Q: What does r²SCAN give for zincblende cadmium(II) sulfide (F-43m, #216) (-1.5% uniaxial deformation along [111])?
A: The volume is 25.3 Å³/atom.
In the lab, unstrained CdS (F-43m) shows a volume of 24.81 Å³/atom (diffraction).